When hcp Co (space group P63/mmc) (+1% biaxial strain in the (0001) plane) is calculated with GGA-PBEsol, the mean atomic volume is 10.5 Å³ per atom. In the lab, unstrained Co (P63/mmc) shows a volume of 11.07 Å³/atom (diffraction).
When Au₃Ge (space group #225) is calculated with r²SCAN, the mean atomic volume is 17.9 Å³ per atom.
We ran GGA-PBEsol on TaVCN (space group R3m) and found that its mean atomic volume is 9.8 Å³ per atom.
We ran GFN1-xTB (tight binding) on SiGe (space group #194) and found that its mean atomic volume is 18.6 Å³ per atom.
When ScLuO₂Cl₂ (space group #99) is calculated with optB88-vdW, the mean atomic volume is 16.1 Å³ per atom.
When AlB₅N₆ (space group #187) is calculated with CHGNet 0.3.0+D3(BJ) (machine-learned potential), the mean atomic volume is 9.9 Å³ per atom.
We ran r²SCAN on TaNb5Mo6Al4 (space group C2) (-2.4% biaxial strain in the (001) plane) and found that its mean atomic volume is 15.7 Å³ per atom.
When B31 NiSi (-1.2% uniaxial strain along [001]) is calculated with LDA, the mean atomic volume is 11.5 Å³ per atom. Measurements on unstrained NiSi (Pnma) find a volume of 12.10 Å³/atom (diffraction).